Simulation summary

Crystal & Symmetry & Case & Functional & Remark & Result & experimental value \\
\hline
TiNi & P4/nmm & - & PBEsol & - & total density of states (TDOS) at E_F 1.152 states/eV per atom; avg. Fermi velocity v_F 2.062 10⁵ m/s & - \\
4H-SiC & P63mc, No. 186 & (0001) biaxial strain, ε = -1% & GLLB-SC & - & m_h* (harmonic average over directions) 0.688 mₑ & unstrained SiC (4H, P63mc): hole mass 1 m_e (density-of-states) \\
Ni8CN & Fm-3m, No. 225 & - & LDA & - & magnetic moment per atom 0.22 Bohr magnetons per atom & - \\
RbVFeO6 & Imma, No. 74 & - & vdW-DF-C09 & - & magnetic moment per atom 0.24 Bohr magnetons per atom & - \\
hexagonal close-packed Pd & - & - & r²SCAN & doubtful & avg. Fermi velocity v_F 2.363 10⁵ m/s & - \\
PtNi3Ge2Si2 & Pm & - & MACE-MPA-0 (machine-learned potential) & - & Hill-averaged shear modulus G_H 60.47 GPa; polycrystalline Young's modulus (Hill) 159.2 GPa & - \\
cubic KCoF3 & - & - & PBE & not the ground state & volume per atom 13.8 Å^3/atom & volume 13.49 Å³/atom (diffraction) \\
AlB2N3 & Amm2, No. 38 & at 3 GPa & rev-vdW-DF2 & - & volume per atom 9.5 Å^3/atom & - \\
ScNbGe4 & F222, No. 22 & - & PET-OMAD-S (machine-learned potential) & - & bulk modulus B_0 114 GPa & - \\
Mo4SSeTe6 & Pm, No. 6 & -1.5% [010] uniaxial strain & rev-vdW-DF2 & - & calculated minimum vertical band gap 0.793 eV & - \\
BaSeO4 & F-43m & - & PBEsol & - & formation energy per atom -1.58 eV/atom & BaSeO4 (Pnma): formation enthalpy -280 kcal/mol, or -2.024 eV/atom (298 K) \\
MoNiSi & F-43m, No. 216 & - & LDA & - & magnetic moment per atom 0.32 Bohr magnetons per atom & - \\
Rb4PtPdC4 & P-3m1, No. 164 & +3% (0001) biaxial strain, out-of-plane dimension fixed & PET-MAD-S 1.6 (machine-learned potential) & - & energy relative to the unstrained structure 8.544 meV per atom; mean biaxial stress (tension positive) 1.598 GPa & - \\
MoSTe & - & two-dimensional crystal & r²SCAN & doubtful & CBM depth below vacuum 3.44 eV & - \\
Hf2CN & P4/mmm & +3% biaxial strain in the (100) plane & optB88-vdW & - & density of states N(E) averaged over approximately E_F ± 0.2 eV 0.241 states/eV per atom; avg. Fermi velocity v_F 8.468 10⁵ m/s & - \\
Ca6Mn3FeO12 & R32, No. 155 & - & PBE+U & - & maximum local spin moment 4.530 μB & - \\